First-principles data

CrRh₂ (P6₃/mmc) ((112̄0) plane strained biaxially by -1%) was studied in DFT-r2SCAN, where its volume equals 13 Å³ per atom.
Hf₃ZrIn₂ (P3̄m1) was studied in PET-OMAD-S (machine-learned potential), where its volume equals 21 Å³ per atom.
Within DFT-r2SCAN, Ti₄S₃O₃ (C2) (remark: doubtful) is found to have a volume of 15 Å³ per atom.
ilmenite lithium niobate ((112̄0) plane strained biaxially by +1%) was studied in DFT-HSE06, where its volume equals 11 Å³ per atom. When unstrained LiNbO3 (R-3) is measured, the volume is 11.26 Å³/atom (diffraction).
Within BEEF-vdW, Au₂NaAg₅ (Cmmm) is found to have a volume of 19 Å³ per atom.
Within r2SCAN+SOC, Ca₃PBrI₂ (Pm) is found to have a volume of 39 Å³ per atom.
Within HSE06+D3(BJ), Nb₃MoS₈ (R3m) ((0001) plane strained biaxially by +1.5%) is found to have a volume of 18 Å³ per atom.
Within DFT-PBEsol, RbPtO6I (P312) (-1.6% biaxial strain in the (11-20) plane) is found to have a volume of 16 Å³ per atom.